Simulation summary

ZrN (P6_3/mmc), biaxially strained by -1.5% in the (11-20) plane / SCAN / V/N: 11.8 Å3/atom; vs experiment: unstrained ZrN (Fm-3m): volume 11.99 Å³/atom (diffraction)
Tl2BiSbTe4 (C2/m) / PET-OMat-S (machine-learned potential) / V/N: 35.9 Å3/atom
Zr3Si3N8 (R3) / PBEsol / V/N: 11.6 Å3/atom
K2TaCl6 (Fm-3m), ε_[110] = +2%, uniaxial / PBEsol / V/N: 25.9 Å3/atom; vs experiment: unstrained K2TaCl6 (Fm-3m): volume 27.72 Å³/atom (293 K, diffraction)
2H-MoTe2, ε_[1-100] = +1.2%, uniaxial / rVV10 / V/N: 26.8 Å3/atom; vs experiment: unstrained MoTe2 (P63/mmc): volume 24.96 Å³/atom (diffraction)
LaYAl2S6 (R32) / vdW-DF-cx / V/N: 19.9 Å3/atom
CdSnO2 (P2_1/m) / rev-vdW-DF2 / V/N: 17.3 Å3/atom
ordered PbS0.25Se0.75 (R-3m), ε_[11-20] = +1%, uniaxial / GFN1-xTB (tight binding) / V/N: 25.3 Å3/atom
ordered AlP0.25As0.75 (R3m) / MACE-MPA-0 (machine-learned potential) / V/N: 22.7 Å3/atom
Fe6Ga2C (P4/mmm) / PET-OMat-S (machine-learned potential) / V/N: 11.3 Å3/atom
Hf4Zr3N7 (R-3m) / PBEsol / V/N: 11.5 Å3/atom
CsCl-type MgAg / SCAN / V/N: 17.5 Å3/atom; vs experiment: volume 18.16 Å³/atom (diffraction)
ordered Ti0.5Hf0.5O2 (F-43m), biaxially strained by +0.5% in the (001) plane / PBEsol+D3(BJ)+SOC / V/N: 26.8 Å3/atom
Si2GeC (Cm) / MACE-MPA-0 (machine-learned potential) (remark: doubtful: it relaxed to a cell whose proportions differ from the given one's by over 8%) / V/N: 14.9 Å3/atom
ordered Zr0.5Ti0.5O2 (Cmmm), ε_[001] = -1.5%, uniaxial / MACE-MPA-0 (machine-learned potential) / V/N: 11.9 Å3/atom
LaSbO4 (Cmc2_1) / SevenNet-l3i5 (machine-learned potential) / V/N: 14.0 Å3/atom